Q: What does PBE+D3(BJ) give for ordered In₀.₇₅Ga₀.₂₅Se (space group P3m1) ((0001) plane strained biaxially by -1%)?
A: The electron effective mass m* is 0.09 m0.

Q: What does DFT-PBE give for rhombohedral KNbO₃ (space group R3m)?
A: The low-frequency dielectric constant is 27.7.
Experiment gives KNbO3 (Amm2) a static permittivity of 700 (293 K, approximate value).

Task: estimate the PET-OMat-S (machine-learned potential) result for ordered In₀.₂Sc₀.₈N (space group R-3m).
Answer: ΔHf -1.51 eV per atom

Task: estimate the HSE06@PBE result for high quartz (SiO₂) (uniaxial [1-100] strain of +1.5%, laterally clamped).
Answer: calculated band gap 7.38 eV
Experiment gives unstrained SiO2 (phase not stated) a band gap of 9.0 eV (300 K).

Q: What does Buckingham (force field) give for rutile TiO2 (space group P42/mnm) (-3% biaxial strain in the (001) plane, other dimensions held) (remark: without LO-TO splitting)?
A: The highest Γ-point phonon frequency is 988 cm-1.
Experimentally, unstrained TiO2 (rutile, P42/mnm) has a highest zone-centre phonon of 826 cm⁻¹ (single crystal, B2g mode).

Task: estimate the r2SCAN+rVV10 result for ordered Sn₀.₆₂₅Ge₀.₃₇₅O (space group Cm) (remark: doubtful: it includes the strain energy of another functional's geometry).
Answer: ΔHf -1.21 eV per atom

Task: estimate the DFT-PBEsol result for In2CuSn (space group C2/m) (at 1 GPa).
Answer: DOS within ~0.2 eV of EF 0.386 states/eV per atom and average electron speed at the Fermi level 11.16 10⁵ m/s

Task: estimate the DFT-r2SCAN result for LaScAl₂O₆ (space group I-42m).
Answer: calculated minimum direct energy gap 3.504 eV

Q: What does rev-vdW-DF2 give for PbGeCO (space group P3m1)?
A: The calculated density is 7.840 g/cm^3, the average distance from each atom to its closest neighbor is 2.064 Å, the length of lattice vector a is 3.330 Å, the unit cell dimension c is 6.789 Å and the ⟨d⟩ from the Ge site to its 4 NNs is 1.961 Å.

Q: What does GFN1-xTB (tight binding) give for ordered Ge₀.₃Si₀.₇ (space group Imm2) ((001) plane strained biaxially by -1.6%) (remark: doubtful: the gap is so narrow that the bands may be inverted)?
A: The electron effective mass m* is 0.40 m0.

Task: estimate the PET-OMat-S (machine-learned potential) result for NiCuAl4 (space group Cmmm).
Answer: lowest zone-center optical phonon frequency (negative if imaginary) -115.1 cm-1

Q: What does LAK give for ordered Hf₀.₄Ti₀.₆N (space group R-3m)?
A: The DOS within ~0.2 eV of EF is 0.360 states/eV per atom.

Q: What does DFT-PBE give for ZrTa3N4 (space group R-3m) (at 2 GPa)?
A: The DOS within ~0.2 eV of EF is 0.412 states/eV per atom.

Q: What does WC give for MgLiP (space group P-62m) (remark: doubtful: the gap is so narrow that the bands may be inverted)?
A: The reciprocal of the direction-averaged inverse hole effective mass is 0.323 m0.

Task: estimate the PET-OMAD-S (machine-learned potential) result for orthorhombic TiNiSi (space group Pnma) ((001) plane strained biaxially by +1%).
Answer: mean atomic volume 13.0 Å3/atom
In the lab, unstrained TiNiSi (Pnma) shows a volume of 13.19 Å³/atom (diffraction).

Task: estimate the PBEsol+D3(BJ) result for KMgF₃ fluoroperovskite ((001) plane strained biaxially by +3.6%).
Answer: strain energy per atom 14.49 meV/atom and average of the two in-plane principal stresses (tension taken as positive) 5.072 GPa

Task: estimate the DFT (LDA) result for Cs₂SnGeCl₆ (space group Pm).
Answer: mean atomic volume 30.8 Å3/atom

Task: estimate the PBE+U result for EuSr₃Ti₄O₁₂ (space group P4/mmm).
Answer: maximum local spin moment 6.680 μB

Q: What does DFT-PBEsol give for α-Si3N4 (space group P31c)?
A: The mean atomic volume is 10.5 Å3/atom.
Experiment gives it a volume of 10.49 Å³/atom (diffraction).

Q: What does DFT-PBE give for ScTaInC (space group P3m1) (P3m1 order with 17% unlike pairs)?
A: The calculated density is 8.631 g/cm^3, the average distance from each atom to its closest neighbor is 2.437 Å, the length of lattice vector a is 3.252 Å and the unit cell dimension c is 29.65 Å.

Task: estimate the DFT-PBE result for Ru2CoSn (space group P42/mmc).
Answer: calculated band gap 0.00 eV

Q: What does rev-vdW-DF2 give for 2H-WSe₂ (space group P6₃/mmc)?
A: The length of lattice vector a is 3.302 Å, the unit cell dimension c is 13.10 Å, the calculated density is 9.175 g/cm^3, the average distance from each atom to its closest neighbor is 2.546 Å and the shortest interatomic distance involving W is 2.546 Å.
In experiments on WSe2 (P63/mmc), a = 3.286 Å (synchrotron powder XRD) and the density is 9.2 g/cm³ (hexagonal, 298 K).

Task: estimate the DFT-PBEsol result for ordered Sn₀.₂₅Si₀.₇₅ (space group P-4m2).
Answer: elastic tensor component C44 56.21 GPa, Poisson's ratio (Hill) 0.245, Vickers hardness (empirical model) 7.017 GPa, aggregate compressional wave velocity VP 6.160 km s⁻¹, shear sound speed (polycrystalline) 3.579 km s⁻¹ and elastic-constant Debye temperature TD 414.4 K

Q: What does PBE+D3(BJ) give for TiSSe (space group P3m1)?
A: The ΔHf is -1.12 eV per atom.

Q: What does DFT-PBEsol give for KSbHf₂O₆ (space group I-42m) (remark: doubtful)?
A: The reciprocal of the direction-averaged inverse hole effective mass is 2.241 m0.

Q: What does DFT-r2SCAN give for Au₄GaSn (space group R3)?
A: The DOS within ~0.2 eV of EF is 0.284 states/eV per atom.

Task: estimate the DFT-PBEsol result for Ta₄Ru₂N₃ (space group C2/m).
Answer: DOS within ~0.2 eV of EF 0.598 states/eV per atom

Q: What does DFT (LDA) give for FeGeSiO₆ (space group P2)?
A: The ⟨d⟩ from the Fe site to its 4 NNs is 1.741 Å.

Q: What does DFT (LDA) give for B2 RuAl (-2.4% uniaxial deformation along [001])?
A: The DOS within ~0.2 eV of EF is 0.785 states/eV per atom and the average electron speed at the Fermi level is 5.585 10⁵ m/s.

Task: estimate the DFT-r2SCAN result for RbH2PO3Te (space group Cm) (remark: doubtful: it includes the strain energy of another functional's geometry).
Answer: ΔHf -1.44 eV per atom

Task: estimate the DFT-PBEsol result for KBaZrNbO₆ (space group F-43m) (in the KBaTiNbO₆ lattice) (remark: doubtful).
Answer: reciprocal of the direction-averaged inverse hole effective mass 1.291 m0

Task: estimate the PET-OMAD-S (machine-learned potential) result for YAlO₃ (space group R-3).
Answer: mean atomic volume 11.2 Å3/atom
Experimentally, YAlO3 (P63/mmc) has a volume of 12.34 Å³/atom (diffraction).